DFT results

As measured, La2MoO6 (I-42m) at ambient pressure has a = 4.089, c = 15.99 Å (diffraction). We ran r²SCAN on La2MoO6 (space group I-42m) (at 6 GPa) and found that its lattice constant a is 4.190 Å, its lattice constant c is 16.11 Å, its density is 5.514 g/cm³, its mean distance to the nearest neighbour is 2.037 Å, its shortest distance from O to its first shell of neighbours is 1.760 Å and its longest distance from O to its first shell of neighbours is 2.384 Å.
As measured, Ag3AsS3 (R3c) has a = 10.816, c = 8.695 Å (proustite, 299 K, X-ray diffraction) and a density of 5.57 g/cm³ (proustite, pure). We ran r²SCAN on proustite silver thioarsenite and found that its lattice constant a is 10.71 Å, its lattice constant c is 9.151 Å, its density is 5.418 g/cm³ and its mean distance to the nearest neighbour is 2.348 Å.
We ran r2SCAN+D3(BJ) on monoclinic Se₁₀Sn₃V₂ (space group C2/m, No. 12) and found that its lattice constant a is 13.74 Å, its lattice constant b is 3.665 Å, its lattice constant c is 14.51 Å, its density is 5.678 g/cm³, its mean distance to the nearest neighbour is 2.577 Å and its β of the conventional cell is 93.03 °.
In the lab, CF4 (C2/c) shows a = 8.435, b = 4.32, c = 8.48 Å (diffraction, on the paper's own axes). When α-CF4 (space group C2/c) (at 1 GPa) is calculated with HSE06+D3, the lattice constant a is 8.295 Å, the lattice constant b is 4.150 Å, the lattice constant c is 8.068 Å, the density is 2.408 g/cm³, the mean distance to the nearest neighbour is 1.325 Å and the shortest distance from F to its first shell of neighbours is 1.324 Å.
When orthorhombic HfNZr₂ (space group Immm, No. 71) (-1.5% biaxial strain in the (001) plane) is calculated with r²SCAN, the lattice constant a is 3.303 Å, the lattice constant b is 4.304 Å, the lattice constant c is 9.971 Å, the density is 8.786 g/cm³, the mean distance to the nearest neighbour is 2.208 Å and the shortest distance from Zr to its first shell of neighbours is 2.265 Å.
We ran r2SCAN+D3(BJ) on monoclinic ordered Bi₂S₁.₅Te₁.₅ (space group Cm, No. 8) (-1.5% biaxial strain in the (0001) plane) and found that its lattice constant a is 7.157 Å, its lattice constant b is 4.132 Å, its lattice constant c is 20.29 Å, its density is 7.329 g/cm³, its mean distance to the nearest neighbour is 2.942 Å and its shortest distance from Te to its first shell of neighbours is 2.999 Å.
When unstrained SiC (27H, P3m1) is measured, a = 3.079, c = 67.996 Å. When unstrained SiC (alpha, P63mc) is measured, the density is 3.15 g/cm³ (single crystal). When 27H-SiC (space group P3m1) (+1% uniaxial strain along [11-20]) is calculated with HSE, the lattice constant a is 3.076 Å, the lattice constant c is 67.80 Å, the density is 3.216 g/cm³, the mean distance to the nearest neighbour is 1.882 Å, the shortest distance from Si to its first shell of neighbours is 1.881 Å and the longest distance from Si to its first shell of neighbours is 1.891 Å.
We ran r²SCAN on tetragonal InMg₅Ni (space group P4/mmm, No. 123) (-0.75% biaxial strain in the (001) plane) and found that its lattice constant a is 4.439 Å, its lattice constant c is 7.164 Å, its density is 3.470 g/cm³, its mean distance to the nearest neighbour is 2.768 Å, its shortest distance from In to its first shell of neighbours is 3.095 Å and its longest distance from In to its first shell of neighbours is 3.139 Å.
We ran GGA-PBEsol on rhombohedral Al₂CoFe₄ (space group R3̄m, No. 166) (at 4 GPa) and found that its lattice constant a is 3.934 Å, its lattice constant c is 17.18 Å, its density is 7.273 g/cm³, its mean distance to the nearest neighbour is 2.376 Å, its shortest distance from Al to its first shell of neighbours is 2.418 Å and its longest distance from Al to its first shell of neighbours is 2.811 Å.
As measured, C3H5AuClN (P21/m) has a = 4.463, b = 6.301, c = 10.063 Å (single crystal, 203 K, single-crystal X-ray diffraction, on the paper's own axes). When monoclinic C₃H₅AuClN (space group P2₁/m, No. 11) (at 4 GPa) is calculated with HSE06+D3, the lattice constant a is 3.970 Å, the lattice constant b is 5.860 Å, the lattice constant c is 9.818 Å, the density is 4.202 g/cm³, the mean distance to the nearest neighbour is 1.282 Å and the shortest distance from C to its first shell of neighbours is 1.086 Å.
We ran r2SCAN+rVV10 on rhombohedral Pd₂Se₃ (space group R3̄m, No. 166) and found that its lattice constant a is 3.709 Å, its lattice constant c is 23.86 Å, its density is 7.882 g/cm³, its mean distance to the nearest neighbour is 2.526 Å, its shortest distance from Pd to its first shell of neighbours is 2.488 Å and its longest distance from Pd to its first shell of neighbours is 2.678 Å.
When tetragonal Co₂Fe₅Pd (space group I4̄m2, No. 119) (+0.5% biaxial strain in the (001) plane) is calculated with GGA-PBEsol, the lattice constant a is 4.015 Å, the lattice constant c is 11.64 Å, the density is 8.911 g/cm³, the mean distance to the nearest neighbour is 2.449 Å, the shortest distance from Pd to its first shell of neighbours is 2.515 Å and the longest distance from Pd to its first shell of neighbours is 2.916 Å.
When Mg2AlSi2 (space group Immm) (-1.6% uniaxial strain along [010]) is calculated with r²SCAN, the lattice constant a is 3.971 Å, the lattice constant b is 5.456 Å, the lattice constant c is 8.187 Å, the density is 2.467 g/cm³, the mean distance to the nearest neighbour is 2.559 Å and the shortest distance from Al to its first shell of neighbours is 2.535 Å.
We ran r2SCAN+D3(BJ) on orthorhombic titanium triselenide (space group Cmcm, No. 63) (+2.4% biaxial strain in the (010) plane) and found that its lattice constant a is 5.437 Å, its lattice constant b is 18.35 Å, its lattice constant c is 3.634 Å, its density is 5.217 g/cm³, its mean distance to the nearest neighbour is 2.459 Å and its shortest distance from Se to its first shell of neighbours is 2.317 Å.
When monoclinic Ga₂In₂O₈Sn (space group C2/m, No. 12) is calculated with r²SCAN, the lattice constant a is 11.69 Å, the lattice constant b is 3.172 Å, the lattice constant c is 10.22 Å, the density is 6.442 g/cm³, the mean distance to the nearest neighbour is 1.999 Å and the β of the conventional cell is 123.1 °.
When tetragonal Ge₂MoZr₂ (space group P4/mbm, No. 127) is calculated with r²SCAN, the lattice constant a is 6.829 Å, the lattice constant c is 3.829 Å, the density is 7.879 g/cm³, the mean distance to the nearest neighbour is 2.624 Å, the shortest distance from Ge to its first shell of neighbours is 2.539 Å and the longest distance from Ge to its first shell of neighbours is 2.843 Å.
We ran r²SCAN on Sc4PdNi3 (space group R-3m) and found that its lattice constant a is 4.513 Å, its lattice constant c is 22.11 Å, its density is 5.906 g/cm³, its mean distance to the nearest neighbour is 2.710 Å, its shortest distance from Ni to its first shell of neighbours is 2.696 Å and its longest distance from Ni to its first shell of neighbours is 3.192 Å.
Experiment gives Al2Cu (I4/mcm) a = 6.066, c = 4.874 Å (θ (tetragonal)) and a density of 4.36 g/cm³ (θ). When khatyrkite (Al₂Cu) is calculated with r²SCAN, the lattice constant a is 5.987 Å, the lattice constant c is 4.813 Å, the density is 4.524 g/cm³, the mean distance to the nearest neighbour is 2.504 Å and the shortest distance from Cu to another atom is 2.406 Å.
When triclinic C₁₄H₄S₁₂ (space group P1̄, No. 2) (at 2 GPa) is calculated with HSE06+D3, the lattice constant a is 6.009 Å, the lattice constant b is 6.200 Å, the lattice constant c is 12.17 Å, the density is 2.200 g/cm³, the mean distance to the nearest neighbour is 1.430 Å and the shortest distance from H to its first shell of neighbours is 1.083 Å.
We ran rev-vdW-DF2 on trigonal hafnium tungstate (space group P3̄m1, No. 164) (+2% biaxial strain in the (0001) plane) and found that its lattice constant a is 6.027 Å, its lattice constant c is 5.424 Å, its density is 6.560 g/cm³, its mean distance to the nearest neighbour is 1.813 Å, its shortest distance from O to its first shell of neighbours is 1.742 Å and its longest distance from O to its first shell of neighbours is 1.818 Å.
We ran rev-vdW-DF2 on CuSnZn2O4 (space group Imm2) and found that its lattice constant a is 5.542 Å, its lattice constant b is 5.545 Å, its lattice constant c is 8.225 Å, its density is 4.954 g/cm³, its mean distance to the nearest neighbour is 2.010 Å and its shortest distance from O to its first shell of neighbours is 1.963 Å.
When an ultrathin sheet of GeSe₆Sn₂ is calculated with r²SCAN, the lattice constant a is 3.761 Å, the lattice constant b is 19.55 Å, the mean distance to the nearest neighbour is 2.634 Å, the height between the outermost atoms is 3.197 Å, the shortest distance from Sn to its first shell of neighbours is 2.691 Å and the longest distance from Sn to its first shell of neighbours is 2.727 Å.
We ran r²SCAN on orthorhombic CuRu₄ (space group Immm, No. 71) (-1.2% biaxial strain in the (001) plane) and found that its lattice constant a is 2.659 Å, its lattice constant b is 3.681 Å, its lattice constant c is 13.36 Å, its density is 11.88 g/cm³, its mean distance to the nearest neighbour is 2.594 Å and its shortest distance from Ru to its first shell of neighbours is 2.592 Å.
When trigonal In₃Pd₄Y₂ (space group P3̄m1, No. 164) is calculated with r²SCAN, the lattice constant a is 4.762 Å, the lattice constant c is 9.083 Å, the density is 8.826 g/cm³ and the mean distance to the nearest neighbour is 2.821 Å.